Simulation summary

compound & symmetry & case & method & remark & V/N [Å3/atom] & experiment \\
\hline
BeCu$_2$SiTe$_4$ & I-4 & - & DFT-r2SCAN & - & 25.0 & - \\
Ta6CN5 & Amm2 & - & N12 & - & 11.2 & - \\
In$_5$AlP$_3$As$_3$ & P3m1 & - & DFT-r2SCAN & - & 26.1 & - \\
ZnGa$_2$SnAs$_4$ & I-42m & - & DFT-r2SCAN & - & 24.0 & - \\
Cu$_3$Sn & P6$_3$/mmc & -1.5% biaxial strain in the (11-20) plane & PET-MAD-S 1.6 (machine-learned potential) & - & 13.9 & unstrained Cu3Sn (Cmcm): volume = 14.27 Å³/atom (293 K, diffraction) \\
akimotoite (MgSiO3) & R-3 & +0.75% uniaxial strain along [1-100] & DFT-PBEsol & - & 8.9 & unstrained MgSiO3 (R-3): volume = 8.75 Å³/atom (diffraction) \\
AgAlS2 & P3m1 & -0.75% biaxial strain in the (11-20) plane & DFT (LDA) & - & 17.4 & unstrained AgAlS2 (P3m1): volume = 18.14 Å³/atom (diffraction) \\
Cd2Zn3Se5 & R3m & - & DFT-r2SCAN & - & 25.1 & - \\
NiAl & P6/mmm & - & MACE-MPA-0 (machine-learned potential) & - & 14.2 & NiAl (Pm-3m): volume = 11.96 Å³/atom (diffraction) \\
Sc$_5$AgS$_8$ & F-43m & - & DFT-r2SCAN & - & 22.1 & - \\
ZrIr$_2$Fe & P4/mmm & - & DFT-HSE06 & doubtful: the cell isn't fully relaxed & 15.5 & - \\
ordered CsK$_{0.5}$Rb$_{0.5}$AuP & Pm & - & DFT-r2SCAN & - & 32.8 & - \\
GeSiC & P3m1 & - & DFT-PBEsol & - & 13.8 & - \\
AuGe2 & C2/c & - & HSE03 & - & 18.6 & - \\
ordered Mg$_{0.25}$Cd$_{0.75}$S$_{0.5}$Se$_{0.5}$ & R3m & - & WC & - & 26.4 & - \\
ZnS (zinc sulfide) & P3m1 & - & PET-OMAD-S (machine-learned potential) & - & 19.2 & ZnS (8-layer polytype, P63mc): volume = 19.71 Å³/atom (diffraction) \\
B1 N1 S2 Y4 & P2/m & - & DFT (LDA) & - & 18.0 & - \\
LaRu$_2$SiAs & I4mm & - & HISS & - & 17.8 & - \\
Ta$_3$Cr & P4/mmm & +1% biaxial strain in the (100) plane & MS1 & - & 16.2 & - \\
Ca$_2$LaNbO$_6$ & C2/m & - & DFT-r2SCAN & - & 14.3 & - \\
c-boron nitride & - & +1.2% uniaxial strain along [001] & DFT-r2SCAN & - & 5.9 & unstrained BN (F-43m): volume = 5.91 Å³/atom (diffraction) \\
NbCoMo$_4$ & Cmm2 & - & PET-MAD-S 1.6 (machine-learned potential) & - & 15.1 & - \\
Ba$_2$HgO$_3$ & R-3m & - & DFT-PBEsol & - & 22.2 & - \\
RuPdO$_4$ & Cmmm & - & DFT-r2SCAN & - & 10.6 & - \\